Simulation summary

formula & symmetry & system & theory & remark & result & measured \\
\hline
Ag2BGaO4 & #82 & (100) slab, d_slab = 4.8 Å & DFT-HSE06 & - & calculated Eg^dir 3.066 eV & - \\
CdInSbSe & #160 & - & DFT-HSE06 & - & calculated Eg^dir 0.405 eV; harmonic mean of the directional hole effective masses 0.105 m₀ & - \\
Cd3SeTe4Zn2 & #44 & (010) slab, d_slab = 4.4 Å & HISS & - & calculated Eg^dir 2.706 eV & - \\
Al3In2P4Sb & #160 & - & DFT-PBEsol & - & calculated Eg^dir 0.481 eV & - \\
Mo3Se4Te4W & #8 & atomically thin sheet, 2L & HSEsol & - & calculated Eg^dir 1.271 eV & - \\
F7SrTa & #11 & (010) slab, d_slab = 3.6 Å & HSE12s & - & calculated Eg^dir 8.714 eV & - \\
Ag2BInS4 & #82 & - & DFT-HSE06 & - & calculated Eg^dir 2.409 eV; harmonic mean of the directional hole effective masses 0.760 m₀ & - \\
GePdSe4 & #10 & atomically thin sheet, 2L & rVV10 & doubtful: the gap is so narrow that the bands may be crossed or inverted & calculated Eg^dir 0.391 eV & - \\
2H delafossite CuO2Y & - & (11-20) slab, d_slab = 5.3 Å & DFT (LDA) & - & calculated Eg^dir 1.692 eV & - \\
IO3Rb & #31 & (100) slab, d_slab = 12.6 Å & DFT-PBEsol & - & calculated Eg^dir 2.878 eV & bulk IO3Rb (R3m): optical gap = 4.0 eV (at an unstated temperature) \\
GeSiSn2 & #164 & (10-10) slab, 3.7 Å layer with hydrogen surface passivation & DFT-PBEsol & - & calculated Eg^dir 0.416 eV & - \\
K2Mg2O7Si2 & #162 & (10-10) slab, d_slab = 13.2 Å & DFT-HSE06 & - & calculated Eg^dir 4.632 eV & - \\